First-principles data

[EAM (force field)] monoclinic intermetallic NiAl2 (space group C2/m), +0.75% biaxial strain in the (100) plane: mean atomic volume = 13 A^3/atom
[PBEsol] orthorhombic TlGaTe2 (thallium gallium telluride) (space group Ama2): mean atomic volume = 38 A^3/atom [experiment: TlGaTe2 (I4/mcm): volume 30.48 Å³/atom (diffraction)]
[PBEsol] LaCoNiGa5 (space group C2/m): mean atomic volume = 16 A^3/atom
[r²SCAN] tetragonal ZrTiFe2Ir2Ga2 (space group P-4m2): mean atomic volume = 14 A^3/atom
[PBEsol] tetragonal Dy4SiSe3 (space group I4/mmm) (remark: doubtful: the run may have ended in a false, metastable or unconverged electronic or spin state): mean atomic volume = 24 A^3/atom
[MACE-MPA-0 (machine-learned potential)] tetragonal intermetallic FeIr4Al3 (space group P4/mmm): mean atomic volume = 14 A^3/atom
[HSE06] hexagonal MgMoN2 (magnesium molybdenum nitride) (space group P6_3/mmc), -0.5% uniaxial strain along [11-20]: mean atomic volume = 9 A^3/atom [experiment: unstrained MgMoN2 (P63/mmc): volume 9.68 Å³/atom (298 K, diffraction)]
[PBEsol] Cd2HgS3 (space group I4/mmm): mean atomic volume = 20 A^3/atom
[PET-OMAD-S (machine-learned potential)] Ag2ClI (space group P3m1), +1% uniaxial strain along [11-20]: mean atomic volume = 30 A^3/atom
[LDA] bcc Cu: mean atomic volume = 11 A^3/atom [experiment: Cu (Fm-3m): volume 11.79 Å³/atom (293 K, diffraction)]
[LAK] monoclinic PbCd3S4 (lead cadmium sulfide) (space group Pm), +0.75% biaxial strain in the (001) plane: mean atomic volume = 29 A^3/atom
[HSE06+D3] C16H10HgN4S4 (space group C2), at 1 GPa: mean atomic volume = 12 A^3/atom [experiment: C16H10HgN4S4 (C2) at ambient pressure: volume 12.51 Å³/atom (105 K, diffraction)]
[r²SCAN] L12 VPt3, at 6 GPa: mean atomic volume = 15 A^3/atom [experiment: VPt3 (Pm-3m) at ambient pressure: volume 14.49 Å³/atom (diffraction)]
[HSE06] Ca2YPt2PdGa3 (space group Amm2), at 3 GPa: mean atomic volume = 19 A^3/atom
[PBEsol] Lu5BiS4 (space group Immm): mean atomic volume = 21 A^3/atom
[BEEF-vdW] tetragonal intermetallic YSc4Ir5 (space group P4/mmm), +1.6% biaxial strain in the (001) plane: mean atomic volume = 18 A^3/atom